compound; space group; case; method; remark; result; expt.
L12 MnNi3; -; -; PBE; -; "unit cell dimension a 3.567 Å; crystal density 8.450 g/cc; mean nearest-neighbour distance 2.522 Å; separation of the closest pair of atoms 2.522 Å"; a = 3.59 Å (295 K)
PdAl; -; (001) film, about 7 Å thick, with Hf for the outermost Al; RPBE; -; average DOS within approximately ±0.2 eV of the Fermi level 0.474 states/eV per atom; -
ordered Hf0.6Zr0.4S2; C2/m, #12; 2D form, 2 ML; vdW-DF-C09; -; ionization potential 6.29 eV; -
WMoS3Se; P3m1, #156; neutral antisite tungsten on the molybdenum sublattice, calculated in a cell of 24 atoms; PBE+D3(BJ); -; "mean radial displacement of the defect's first coordination shell (positive outward) 0.003 Å; maximum host-atom displacement Δr_max 0.005 Å"; -
Sn4Si4C5Ge3; Pm, #6; neutral tin vacancy defect (site 1 of 4), calculated in a cell of 32 atoms; r2SCAN; -; "mean radial displacement of the defect's first coordination shell (positive outward) 0.254 Å; maximum host-atom displacement Δr_max 0.325 Å"; -
ordered Hf0.5Ti0.5O2; I41/a, #88; -; PET-MAD-S 1.6 (machine-learned potential); -; V/N 10.6 Å^3/atom; -
CaLaCd2; Fm-3m, #225; neutral antisite calcium on the lanthanum sublattice, calculated in a cell of 32 atoms; PBEsol; -; average DOS within approximately ±0.4 eV of the Fermi level 0.703 states/eV per atom; -
1T-PtSe2; P-3m1; under -1.5% of biaxial strain in the (0001) plane; PBE+D3(BJ); -; "unit cell dimension a 3.715 Å; c lattice constant 4.934 Å"; unstrained PtSe2 (1T, P-3m1): a = 3.728, c = 5.081 Å
2H-lead diiodide; P-3m1, #164; 2D form, 1-layer; HSE06@PBE; -; calculated lowest direct band-gap energy E_dir 3.589 eV; bulk PbI2 (P-3m1): band gap = 2.32 eV (298 K, direct)
ordered Si0.375Ge0.625; P-43m, #215; -; PET-OMat-S (machine-learned potential); -; "highest Gamma-point phonon wavenumber of the calculated cell 391.2 cm^-1; ΔH_mix from the Fd-3m end members Ge and Si 22.01 meV atom⁻¹"; -
mercuric sulfide(10-10) slab; P63mc, #186; 7.2 Å thick layer; PET-OMAD-S (machine-learned potential); -; surface energy 0.28 J m-2; -
SnPtS2Se2; P2/m, #10; 2D form, 1-layer; r2SCAN+rVV10; -; EA 4.84 eV; -
CdNiCl4; C2/m, #12; 2D form, 2 ML; rVV10; -; magnetic moment per atom 0.33 μB/atom; -
ferrous selenide(11-20) slab; P63/mmc, #194; 7.4 Å thick layer; PBEsol; doubtful; average DOS within approximately ±0.4 eV of the Fermi level 1.261 states/eV per atom; -
barium magnesium rhenium oxide; Fm-3m, #225; -; WC; doubtful; "average DOS within approximately ±0.4 eV of the Fermi level 0.386 states/eV per atom; electron spin polarization in an energy window around EF 18.31 %"; -
indium(III) phosphide; -; (110) surface slab, thickness of about 10 Å, with substitution of the outermost P by As; PBEsol; -; ionization potential 4.93 eV; -
YNb6Sn6; P6/mmm, #191; -; LDA; -; average DOS within approximately ±0.4 eV of the Fermi level 0.433 states/eV per atom; -
WSSe; R3m, #160; 2D form, 3 ML; PBE; doubtful; ionization potential 3.67 eV; -
ordered Ta0.5Nb0.5N; P-6m2, #187; -; r2SCAN+SOC; -; average DOS within approximately ±0.4 eV of the Fermi level 0.068 states/eV per atom; -
Zr4Se4TeS3; -; 2D form; r2SCAN; doubtful; ionization potential 5.79 eV; -
Ba2PCl; R-3m; (11-20) surface, 9.2 Å film; PBEsol; -; calculated lowest direct band-gap energy E_dir 1.204 eV; -
rock-salt SrS; Fm-3m; -; PBEsol; -; enthalpy of formation -2.19 eV atom⁻¹; formation enthalpy = -452.7 kJ/mol (cubic, 298 K)
ordered Ge0.5Si0.5O2; I-4, #82; neutral antisite germanium on the silicon sublattice, calculated in a cell of 30 atoms; PBE; -; "mean radial displacement of the defect's first coordination shell (positive outward) 0.127 Å; maximum host-atom displacement Δr_max 0.147 Å"; -
Mg2CdZnO4; P4mm; (110) surface, 4.4 Å film; PBEsol; -; calculated lowest direct band-gap energy E_dir 1.975 eV; -
Ni2CuSn; Ama2; -; PBE; -; average DOS within approximately ±0.2 eV of the Fermi level 0.587 states/eV per atom; -
ordered AlAs0.5Sb0.5; P-4m2, #115; neutral antimony vacancy defect, calculated in a cell of 32 atoms; PBEsol; -; "mean radial displacement of the defect's first coordination shell (positive outward) -0.468 Å; maximum host-atom displacement Δr_max 0.655 Å"; -
ordered InP0.5As0.5(11-20) slab; P3m1, #156; 8.4 Å thick layer; HSE06@PBE; -; ionization potential 5.58 eV; -
ZrTiVN3; P-3m1, #164; sulfur dopant on a nitrogen site (next to 6 Zr), 16.7% S doping; PBEsol; -; average DOS within approximately ±0.4 eV of the Fermi level 0.647 states/eV per atom; -
In2GaSe3; -; 2D form; PBEsol; -; ionization potential 5.91 eV; -
t-tellurium; -; -; PBE+D3; -; calculated electronic gap between occupied and empty levels 0.117 eV; -
Mg3Zn2CdTe6; P31m; -; PBEsol; -; "longitudinal wave velocity of the polycrystalline aggregate 3.570 km s⁻¹; speed of sound (shear waves, polycrystal) 1.748 km s⁻¹; Debye temperature from elastic wave velocities 184.8 K"; -
thallous oxide; R-3m, #166; 2D form, 4 ML; r2SCAN+rVV10; -; EA 3.93 eV; -